Q: What does r2SCAN meta-GGA give for distrontium iridium tetroxide (No. 139)?
A: The Fermi-level density of states g(E$_F$) in the presence of SOC is 0.36 per eV per atom.

Task: estimate the r²SCAN+U result for RbFe(SeO$_4$)$_2$ (No. 150).
Answer: E$_f$ -1.2 eV per atom

Task: estimate the HSE06 hybrid DFT result for InCrCl$_3$ (No. 221).
Answer: max. abs. magnetic moment per Cr atom (within atomic spheres) 3.57 μB

Q: What does r2SCAN meta-GGA give for ScGa (No. 65)?
A: The mean Bader charge on scandium atoms is 1.35 e and the mean Bader charge on gallium atoms is -1.35 e.

Task: estimate the r²SCAN+rVV10 result for 121Sb Mössbauer spectroscopy of Ba$_3$Tl$_4$Sb$_4$ (No. 71).
Answer: mean isomer shift δ with respect to InSb -0.71 mm/s

Task: estimate the r2SCAN meta-GGA result for LaAg$_4$Ga$_2$ (No. 65).
Answer: average volume per atom 20 Å³ per atom

Task: estimate the HSE06 hybrid DFT result for NH$_4$(H$_2$O$_2$)F (No. 62).
Answer: calculated minimum direct band gap 6.37 eV and calculated E$_g$ (with SOC) 6.35 eV

Task: estimate the r2SCAN meta-GGA result for CaPd$_6$Sn$_6$ (No. 71).
Answer: hyperbolic bandwidth 0.00 eV and ⟨ε$_2$^inter⟩ (800–2500 nm) 39

Task: estimate the r²SCAN+rVV10 result for Pb$_2$(AsF$_6$)(HF$_2$)F$_2$ (No. 2).
Answer: E$_f$ -2.4 eV per atom

Task: estimate the r2SCAN meta-GGA result for hcp iridium (No. 194).
Answer: imaginary part of the interband dielectric function at 0.5 eV 59, imaginary part of the interband dielectric function at 0.75 eV 42, imaginary part of the interband dielectric function at 1 eV 40, imaginary part of the interband dielectric function at 1.25 eV 42, imaginary part of the interband dielectric function at 1.5 eV 28 and imaginary part of the interband dielectric function at 2 eV 29

Task: estimate the GW (G₀W₀@r²SCAN) result for InGaS3 (Cmc21).
Answer: calculated minimum direct band gap 3.18 eV, QP renormalization factor Z$_{VBM}$ 0.76, Z(CBM) 0.80, calculated E$_g$ (with SOC) 3.02 eV and calculated spin-orbit-corrected direct band-gap energy 3.17 eV
When InGaS3 (P61) is measured, the band gap is 2.73 eV (imaging spectroscopic ellipsometry).

Q: What does r2SCAN meta-GGA give for PtCu$_4$Au (No. 71)?
A: The mean Bader charge on platinum atoms is -0.59 e, the mean Bader charge on copper atoms is 0.25 e and the mean Bader charge on gold atoms is -0.40 e.

Task: estimate the r²SCAN+rVV10 result for C$_3$H$_4$N$_2$OS (No. 14).
Answer: modulus of the sulfur nuclear quadrupole coupling e²Qq/h 36.6 MHz and highest pure quadrupole resonance frequency of sulfur 20.2 MHz

Task: estimate the r2SCAN meta-GGA result for AgCuF$_3$ (No. 12).
Answer: energy separation to the next valence band of the same spin 0.01 eV

Q: What does r²SCAN+rVV10 give for Tl3CdBr6 (P21/c)?
A: The band center ε_4p − E$_F$ of occupied Br states is -2.34 eV.

Task: estimate the r2SCAN meta-GGA result for Tl$_2$MgO$_4$ (No. 74).
Answer: average volume per atom 14 Å³ per atom

Q: What does r2SCAN meta-GGA give for La2IrZn3Ge4 (P-4m2)?
A: The N_5d(E$_F$) of La in states/(eV·La atom) is 0.65, the N_4f(E$_F$) of La in states/(eV·La atom) is 0.13, the N_5d(E$_F$) of Ir in states/(eV·Ir atom) is 0.82, the N_3d(E$_F$) of Zn in states/(eV·Zn atom) is 0.016, the N_4s(E$_F$) of Ge in states/(eV·Ge atom) is 0.048 and the N_4p(E$_F$) of Ge in states/(eV·Ge atom) is 0.36.

Task: estimate the r2SCAN meta-GGA result for Gd$_3$NbO$_4$S$_3$ (No. 33).
Answer: average volume per atom 16 Å³ per atom
Experiment gives it a volume of 16.25 Å³/atom (293 K, diffraction).

Task: estimate the r2SCAN meta-GGA result for La$_3$Mg$_3$IrAu$_2$ (No. 189).
Answer: average volume per atom 25 Å³ per atom

Task: estimate the r2SCAN meta-GGA result for Zn2NF (Pna21).
Answer: mean Bader basin volume V$_{Bader}$ of Zn 14.9 Å3, mean Bader basin volume V$_{Bader}$ of N 15.8 Å3 and mean Bader basin volume V$_{Bader}$ of F 17.6 Å3

Q: What does r²SCAN+rVV10 give for La$_2$Se$_2$S (No. 72)?
A: The effective mass of electrons is 0.47 m₀.

Q: What does r2SCAN meta-GGA give for CsInSe2 (C2/c)?
A: The r²SCAN bandgap excluding SOC is 2.26 eV.
As measured, CsInSe2 (phase not stated) has a band gap of 2.81 eV.

Q: What does r2SCAN meta-GGA give for Sr$_2$AuNpS$_5$ (No. 36)?
A: The plasma frequency ω$_p$ is 1.66 eV, the square root of the mean-square Fermi velocity is 3.44 ×10⁵ m/s, the ρ$_{0λ}$ product is 63.3 ×10⁻¹⁶ Ω m², the lowest free-carrier plasma energy is 0.09 eV, the Drude plasma energy (maximum over directions) is 2.49 eV and the ρλ product along the best axis is 29.7 ×10⁻¹⁶ Ω m².

Q: What does r²SCAN+rVV10 give for Cs$_2$(N$_3$)I (No. 127)?
A: The modulus of the iodine nuclear quadrupole coupling e²Qq/h is 36.1 MHz and the highest pure quadrupole resonance frequency of iodine is 10.8 MHz.